First-principles data

At the PBE level, TiLuSeO6 (P312, no. 149) shows a volume of 11.9 Å³ per atom.
At the r2SCAN+rVV10 level, PbSbS2Br (C2/m, no. 12) (uniaxially strained by +1% along [100]) shows a volume of 28.3 Å³ per atom.
According to MACE-MPA-0 (machine-learned potential), InLa2ScO6 (R3, no. 146) has a volume of 14.3 Å³ per atom.
At the PBEsol level, γ-CuTi-type AgTi (uniaxially strained by -0.75% along [100]) shows a volume of 16.5 Å³ per atom. Measurements on unstrained AgTi (P4/mmm) find a volume of 17.17 Å³/atom (diffraction).
At the PBE level, ZrSi2O6 (C2, no. 5) (uniaxially strained by +1% along [100]) shows a volume of 16.4 Å³ per atom.
At the PBE+U level, MnAg2I6O18 (P3, no. 143) shows a volume of 16.7 Å³ per atom.
At the PBEsol level, HfTi2SrO6 (Imm2, no. 44) shows a volume of 11.6 Å³ per atom.
According to SevenNet-0+D3(BJ) (machine-learned potential), ordered Ge0.25Si0.75O2 (C2/m, no. 12) ((100) biaxial strain, ε = +0.5%) has a volume of 8.3 Å³ per atom.